Computed values

## face-centered cubic Ir
PBEsol results
atomic volume: 14.1 A^3/atom
experiment: volume 14.15 Å³/atom (diffraction)

## Rb4K2OTe2 in I4/mmm
r2SCAN results
mh* (harmonic average over directions): 0.755 m₀
highest Γ-point phonon frequency of the simulation cell: 322.1 cm⁻¹
ΔE_mix vs. Fm-3m Rb6OTe2 and Fm-3m K6OTe2: 3.482 meV atom⁻¹

## Al2S2IBr in Cm, monoclinic, +2.4% shear strain between [010] and [100]
HSE06+D3 results
remark: without LO-TO splitting
highest-frequency Γ mode without LO–TO splitting: 500 cm⁻¹

## Ba4Se3Te in Pmmm, orthorhombic
PET-MAD-S 1.6 (machine-learned potential) results
remark: without LO-TO splitting
highest-frequency Γ mode without LO–TO splitting: 135 cm⁻¹

## Nb2Ta2Ti in C2/m, monoclinic
PBEsol results
min. optical phonon freq. at Γ (imag. as negative): 80.81 cm⁻¹

## Al3InP4 in R3m, rhombohedral
r2SCAN results
remark: without LO-TO splitting
highest-frequency Γ mode without LO–TO splitting: 466 cm⁻¹

## LaTeF in P-6m2, hexagonal
r2SCAN results
volumetric mass density: 6.499 g/cc
average nearest-neighbour interatomic distance: 2.779 Å
unit-cell parameter a: 4.303 Å
cell length c: 4.549 Å
average Te-site bond length (12 nearest neighbors): 3.368 Å

## Ir3Co in P4/mmm, tetragonal
PBEsol+SOC results
magnetic moment per atom: 0.00 μB/atom

## Sc2S3 in Fddd
PBEsol results
formation energy from the elements: -1.99 eV atom⁻¹
experiment: formation enthalpy -1171.5 kJ/mol (298 K)

## CaY2SnO6 in R3
r2SCAN results
atomic volume: 13.9 A^3/atom

## In2ScYN4 in P4mm, tetragonal
SevenNet-l3i5+D3(BJ) (machine-learned potential) results
bulk modulus B0: 182 GPa

## Mg2PbH6 in P4/mmm, tetragonal
PBEsol results
elastic-constant Debye temperature TD: 325.4 K

## γ-InSe in R3m, +1.5% shear strain between [1-100] and [0001]
rVV10 results
remark: without LO-TO splitting
highest-frequency Γ mode without LO–TO splitting: 211 cm⁻¹
experiment: unstrained InSe (γ (3R), R3m): highest zone-centre phonon 225 cm⁻¹ (single crystal, A1 nonpolar mode, Raman scattering)

## SnInO2 in R-3m, rhombohedral
HISS+SOC results
theoretical E_gap: 0.00 eV

## Mg2Zr3In3 in C222
HSE06 results
average DOS within approximately ±0.4 eV of the Fermi level: 0.634 states/eV per atom
highest Γ-point phonon frequency of the simulation cell: 286.0 cm⁻¹

## Rb2TeS2 in Cmc21, orthorhombic
HSE06 results
unit-cell parameter a: 7.773 Å
lattice parameter b: 10.86 Å
cell length c: 7.958 Å
volumetric mass density: 3.586 g/cc
average nearest-neighbour interatomic distance: 2.818 Å

## Au2Nb3 in I4/mmm, tetragonal, +1.2% biaxial strain in the (001) plane
HSE06 results
average DOS within approximately ±0.2 eV of the Fermi level: 0.513 states/eV per atom
strain energy Es: 4.731 meV atom⁻¹
avg. in-plane stress (+ = tension): 3.527 GPa

## FeCu4S4 in I-42m
HISS results
theoretical E_gap: 0.00 eV

## Mg5SeTe4 in I-4m2, tetragonal, -2% biaxial strain in the (001) plane
r2SCAN results
perpendicular strain ε⊥ along the (001) normal: 2.676 %

## AlB3P2As2 in P3m1, trigonal, -2% biaxial strain in the (0001) plane
PBEsol results
min. optical phonon freq. at Γ (imag. as negative): 56.08 cm⁻¹

## PbSnBa2O6 in C2/m, monoclinic, +1% uniaxial strain along [100]
PBEsol results
strain energy Es: 0.796 meV atom⁻¹
uniaxial stress σ (positive in tension): 1.712 GPa

## SnPb5S5Se in P3m1, trigonal
PBEsol results
min. optical phonon freq. at Γ (imag. as negative): 29.75 cm⁻¹

## BaRa3O4 in Cmmm, orthorhombic
HSE06 results
theoretical E_gap: 3.12 eV

## Tl2SnPbS3 in Cm
TASK results
theoretical E_gap: 1.34 eV